Simulation summary

We ran HSE06 hybrid DFT on PtCuPS2 (space group Cmc21) and found that its theoretical energy gap is 0.82 eV.
When BaAu2Si (space group Pmmn) is calculated with HSE06 hybrid DFT, the theoretical energy gap is 0.00 eV.
When SrLa2O4 (space group Cmcm) is calculated with HSE06 hybrid DFT, the theoretical energy gap is 4.05 eV.
When Ti4RhCu3 (space group P4mm) is calculated with LAK, the theoretical energy gap is 0.00 eV.
We ran r2SCANh on SrCa2I6 (space group P-6) and found that its theoretical energy gap is 3.92 eV.
In the lab, unstrained SiP (Cmc21) shows a band gap of 1.71 eV. We ran r2SCAN50 on SiP (space group P-3m1) (under biaxial strain of +1% in the (0001) plane) and found that its theoretical energy gap is 3.01 eV.
We ran HSE06 hybrid DFT on TaMoRu3Ir3 (space group P-6m2) and found that its theoretical energy gap is 0.00 eV.
When K2CdSnS4 (monoclinic) is measured, the band gap is 2.2 eV. When K2CdSnS4 (space group C2) is calculated with HSE06 hybrid DFT, the theoretical energy gap is 2.96 eV.
We ran optB88-vdW on Ba2CuAu (space group P63/mmc) and found that its theoretical energy gap is 0.00 eV.
When KInO2 (space group P-3m1) is calculated with rMGGAC, the theoretical energy gap is 3.25 eV.
We ran mBEEF on MgCdZnS3 (space group R3m) (-2% axial strain in the [11-20] direction) and found that its theoretical energy gap is 2.54 eV.
Measurements on HfSe2 (P-3m1) find a band gap of 1.13 eV (CdI2 type, indirect, optical absorption). We ran HSE06 hybrid DFT on 1T-HfSe2 (space group P-3m1) and found that its theoretical energy gap is 1.17 eV.
We ran DFT-LDA on Cs2La2ZnCdSe6 (space group Amm2) (lattice parameters set to Cs2La2ZnCdTe6 values) and found that its theoretical energy gap is 1.72 eV.
Experimentally, unstrained GaN (P63mc) has a band gap of 3.34 eV. We ran HSE06 hybrid DFT on GaN (space group R3m) (on the lattice of AlN) and found that its theoretical energy gap is 3.72 eV.
When Pb3S2Se (space group P-3m1) is calculated with DFT (PBEsol), the theoretical energy gap is 0.18 eV.
In the lab, unstrained LuVO4 (I41/amd) shows a band gap of 3.8 eV (single crystal). When zircon LuVO4 (+1% axial strain in the [110] direction) is calculated with r2SCAN+D3(BJ), the theoretical energy gap is 3.32 eV.
We ran HSE06 hybrid DFT on Pd2InAl (space group P63/mmc) and found that its theoretical energy gap is 0.00 eV.
When TaW2ReP4 (space group C2) is calculated with optB88-vdW, the theoretical energy gap is 0.00 eV.
When CrVO4-type InVO4 is calculated with TASK, the theoretical energy gap is 4.03 eV.
In experiments on MoO3 (α, Pnma), the band gap is 3.1 eV. When MoO3 (space group Pbcm) is calculated with HISS, the theoretical energy gap is 3.23 eV.
We ran HSEsol on Sn2Si3C4Ge (space group R3m) (P = 6 GPa) and found that its theoretical energy gap is 0.00 eV.
When Ag2GaAlO4 (space group I-4) is calculated with MVS, the theoretical energy gap is 1.01 eV.
Experiment gives SiO2 (P42/mnm) an optical gap of 8.75 eV (single crystal, 290 K, optical absorption threshold). When stishovite (SiO2) is calculated with HSE06 hybrid DFT, the theoretical energy gap is 7.65 eV.
When TiAlN2 (space group I41/amd) is calculated with HSE06 hybrid DFT, the theoretical energy gap is 0.00 eV.
We ran HSE06 hybrid DFT on CoPtF6 (space group R-3) (+0.8% biaxial strain in the (10-10) plane) (remark: doubtful: two programs disagree under PBEsol) and found that its theoretical energy gap is 3.68 eV.
When Hf2CSn MAX phase (space group P63/mmc) (under +2.25% shear between [1-100] and [0001]) is calculated with optB88-vdW, the theoretical energy gap is 0.00 eV.
We ran optB88-vdW on MgS (space group R3m) and found that its theoretical energy gap is 3.46 eV.
We ran DFT-LDA on ordered Sn0.2Si0.3Ge0.5 (space group R3m) and found that its theoretical energy gap is 0.00 eV.
When VNi (space group P21/m) (+1.6% axial strain in the [010] direction) is calculated with DFT-LDA, the theoretical energy gap is 0.00 eV.
When AlTe (space group I4/mcm) is calculated with optB86b-vdW, the theoretical energy gap is 0.00 eV.
When VPtS2Se2 (space group P3m1) is calculated with HSE06+D3(BJ), the theoretical energy gap is 0.00 eV.
When VCr3B2 (space group Fmm2) (+1.6% axial strain in the [001] direction) is calculated with HISS, the theoretical energy gap is 0.00 eV.